DFT results

Task: estimate the PBE0@PBE result for silver aluminum sulfide [P3m1] (+1% uniaxial strain along [1-100]).
Answer: calculated band-gap energy 3.56 eV
In the lab, unstrained AgAlS2 (chalcopyrite, I-42d) shows a band gap of 3.13 eV.

Task: estimate the MACE-MPA-0 (machine-learned potential) result for 1H-AlCaSi (+1.5% biaxial strain in the (0001) plane).
Answer: E_strain 5.554 meV/atom and ⟨σ∥⟩ (tension positive) 2.544 GPa

Q: What does GGA-PBE give for Nb2C [P-3m1] (at 12 GPa)?
A: The volume change is -4.780 %.

Task: estimate the MACE-MPA-0 (machine-learned potential) result for InNbO8TaY [P2].
Answer: incompressibility 138 GPa

Q: What does AM05 give for β-quartz silica?
A: The ΔEf is -2.72 eV per atom.
In the lab, SiO2 (low quartz (α-quartz), P3121) shows a formation enthalpy of -910.9 kJ/mol (298 K).

Task: estimate the PET-OMat-S (machine-learned potential) result for AlS4V [I-4].
Answer: ΔEf -0.75 eV per atom

Task: estimate the DFT-LDA result for GeO8Si2Zr [P2/m] (+2% biaxial strain in the (100) plane).
Answer: hole eff. mass (directional harmonic avg.) 1.864 m0

Q: What does PBE+U give for Co7Gd9In14 [Fm-3m]?
A: The maximum local spin moment is 7.050 μ_B.

Task: estimate the vdW-DF-cx result for AlCo [Pm-3m] (on the lattice of TiCo).
Answer: N(E) within ~0.2 eV of EF 0.673 states/eV per atom, ⟨vF⟩ 2.671 10⁵ m/s, G_Hill 83.38 GPa, Hill Young's modulus EH 202.4 GPa, elastic stiffness constant C11 191.6 GPa and elastic stiffness constant C12 81.04 GPa
When unstrained AlCo (B2, Pm-3m) is measured, the Young's modulus is 294 GPa.

Q: What does GGA-PBEsol give for AsO3Tl3 [R3m] (remark: doubtful: the cell is unstable against strain in DFT)?
A: The elastic stiffness constant C11 is 20.99 GPa, the elastic stiffness constant C12 is 30.02 GPa, the elastic stiffness constant C13 is 11.93 GPa, the elastic stiffness constant C33 is 38.69 GPa and the elastic stiffness constant C44 is -5.09 GPa.

Q: What does r²SCAN give for Ba3HfO9Ti2 [Pmm2]?
A: The average volume per atom is 13.5 Å³ per atom.

Q: What does GGA-PBEsol give for ClHLi2O [Pnma] (-1.2% biaxial strain in the (001) plane)?
A: The maximum first-shell Li–neighbour separation r_max is 1.921 Å and the strain perpendicular to the (001) plane is 1.320 %.

Task: estimate the GGA-PBEsol result for Sb4Sn3 [Fd-3m] (at 3 GPa).
Answer: average volume per atom 31.4 Å³ per atom

Q: What does GGA-PBE give for MoSi2-type CuHf2 [I4/mmm] (remark: without LO-TO splitting)?
A: The highest phonon wavenumber at q = 0 (without LO–TO splitting) is 161 cm⁻¹.

Task: estimate the HSE06@PBE result for AlAsGaSb [R3m] (-1% biaxial strain in the (10-10) plane).
Answer: calculated band-gap energy 1.02 eV

Q: What does PBE+U give for EuCo6Ga6 [P6/mmm]?
A: The average volume per atom is 14.1 Å³ per atom.

Q: What does GGA-PBEsol give for As2GaIn [P3m1] (at 6 GPa)?
A: The average volume per atom is 23.4 Å³ per atom.

Q: What does SevenNet-0 (machine-learned potential) give for tantalum pentoxide [Cm] (+1.6% uniaxial strain along [001])?
A: The E_strain is 2.512 meV/atom and the σ (uniaxial, tension positive) is 3.809 GPa.

Task: estimate the HSE06@PBE result for CsPt2Te3 [R-3m].
Answer: calculated band-gap energy 1.06 eV

Q: What does rVV10 give for AgCa2O6Os [Fm-3m]?
A: The net magnetization is 0.14 Bohr magnetons per atom.

Task: estimate the GGA-PBEsol result for a 2D sheet of Hf4S12SnV (remark: doubtful: the run may have ended in a false, metastable or unconverged electronic or spin state).
Answer: E_vac − E_VBM 5.96 eV

Q: What does GGA-PBE give for GeN8Si3Sn2 [Pm] (-1.2% uniaxial strain along [001])?
A: The calculated band-gap energy is 1.65 eV.

Task: estimate the HSE result for Sb4S3Se3 [Pm] (+1% uniaxial strain along [010]).
Answer: calculated direct gap Eg,dir 1.488 eV
Experiment gives Sb4S3Se3 (alloy, Pnma) a band gap of 1.33 eV (nanostructure, optical absorption).

Q: What does DFT-LDA give for phi-AgIn2 (+0.8% biaxial strain in the (001) plane) (remark: doubtful: the k-mesh, or the interpolation on it, may be too coarse)?
A: The N(E) within ~0.2 eV of EF is 0.389 states/eV per atom, the E_strain is 1.089 meV/atom and the ⟨σ∥⟩ (tension positive) is 0.665 GPa.

Task: estimate the MACE-MPA-0 (machine-learned potential) result for rock-salt CdS [Fm-3m] (+4.5% biaxial strain in the (001) plane).
Answer: lowest optical-branch frequency at the BZ center (negative for an imaginary mode) -70.94 cm⁻¹

Q: What does PET-OMAD-S (machine-learned potential) give for GeHf5N8 [F-43m]?
A: The ΔEf is -1.48 eV per atom.

Task: estimate the GGA-PBEsol result for MnO4Ti2 [Fd-3m] (+1.5% uniaxial strain along [110]).
Answer: net magnetization 0.53 Bohr magnetons per atom

Task: estimate the GGA-PBE result for CN3Ti4 [P4/mmm] (+2% uniaxial strain along [001]).
Answer: cell length a 3.007 Å, unit cell dimension c 8.717 Å, density 5.172 g/cc, average nearest-neighbor distance ⟨dNN⟩ 2.127 Å, minimum distance from N to its nearest neighbors 2.126 Å and maximum first-shell N–neighbour separation r_max 2.206 Å

Q: What does PBE+D3(BJ) give for inverse perovskite Ba3OPb?
A: The average volume per atom is 33.8 Å³ per atom.
As measured, it has a volume of 32.54 Å³/atom (diffraction).

Task: estimate the MACE-MPA-0 (machine-learned potential) result for AsBiIn3P [Imm2].
Answer: G_Hill 15.92 GPa and Hill Young's modulus EH 43.06 GPa

Task: estimate the GGA-PBEsol result for Ir2Mo3Pt2W [Pmm2] (+2.4% uniaxial strain along [010]).
Answer: N(E) within ~0.2 eV of EF 0.552 states/eV per atom, E_strain 12.43 meV/atom and σ (uniaxial, tension positive) 10.70 GPa

Q: What does GGA-PBEsol give for stannite-type copper zinc germanium sulfide?
A: The calculated band-gap energy is 0.40 eV.
In the lab, it shows a band gap of 2.25 eV (stannite, 300 K, direct).